Formula & Space group & Case & expt. & Theory & Remark & Result \\
\hline
Pt2Si3 & P6_3/mmc & pressurized to 8 GPa & - & AM05 & - & average DOS within approximately ±0.2 eV of the Fermi level 0.262 states/eV per atom \\
AsIrLaPRu & C222 & - & - & DFT (LDA) & doubtful: it includes the strain energy of another functional's geometry & enthalpy of formation -0.89 eV per atom \\
Mo2S2Se4W & Cm & - & - & rev-vdW-DF2 & - & hole effective mass mh* harmonically averaged over directions 0.900 m₀ \\
CuV2 & Fmmm & - & - & optB88-vdW & - & average DOS within approximately ±0.2 eV of the Fermi level 0.830 states/eV per atom; average vF 3.363 10⁵ m/s \\
Ge3STe2 & Cm & - & - & HISS & - & calculated bandgap energy 0.82 eV \\
ordered K0.5Na0.5TlCl4 & I-4 & under uniaxial strain of -1% in the [100] direction & - & DFT-r2SCAN & - & atomic volume 28.5 Å³/atom \\
Ti3Mo5 & P4/mmm & - & - & DFT-r2SCAN & - & elastic modulus C33 301.1 GPa; elastic modulus C44 36.61 GPa; νH 0.369; aggregate compressional wave velocity VP 5.717 km/s; aggregate shear-wave velocity VS 2.606 km/s; Debye temperature from elastic constants 349.3 K \\
AgIn3Ir2Y3 & P-62m & - & - & DFT-HSE06 & - & calculated bandgap energy 0.00 eV \\
FeIr3Ga4 & Im-3m & - & - & DFT (LDA) & - & average DOS within approximately ±0.2 eV of the Fermi level 0.237 states/eV per atom \\
Co4Ge2Nb3Si2 & Immm & - & - & MACE-MPA-0 (machine-learned potential) & without LO-TO splitting & top zone-centre optical mode 427 cm⁻¹ \\
Hf2PtSe10Zr2 & P3m1 & under uniaxial strain of -0.75% in the [11-20] direction & - & DFT-HSE06 & - & calculated bandgap energy 0.64 eV \\
CoTa8 & I4/mmm & - & - & DFT-r2SCAN & - & lattice parameter a 9.632 angstrom; unit cell dimension c 3.319 angstrom; density 16.25 g cm⁻³; avg. NN distance rNN 2.775 angstrom; shortest Co–neighbor distance in the first coordination shell 2.756 angstrom; maximum first-shell bond length around cobalt 2.756 angstrom \\
ordered Hf1.5Zr0.5Ni2GaSb & C2 & - & - & DFT (LDA) & - & calculated direct gap Eg,dir 0.523 eV \\
Nb3Ir & Pm-3n & +2.4% biaxial strain in the (111) plane & unstrained Nb3Ir (Pm-3n): volume = 16.89 Å³/atom (diffraction) & MACE-MPA-0 (machine-learned potential) & - & atomic volume 17.8 Å³/atom \\
ordered Si0.5Ge0.5O2 & I-4 & - & - & CAM-B3LYP & - & threshold energy for strong absorption (10 per micrometer) 10.86 eV; reflectance (589 nm) 3.086 %; refractive index n (λ = 589 nm) 1.426; extinction coefficient k at 589 nm 0.000; refractive index n (λ = 193 nm) 1.484; extinction coefficient k at 193 nm 0.000 \\
In3Pt2 & P-3m1 & under uniaxial strain of -2% in the [11-20] direction & - & SOGGA & - & average DOS within approximately ±0.2 eV of the Fermi level 0.248 states/eV per atom \\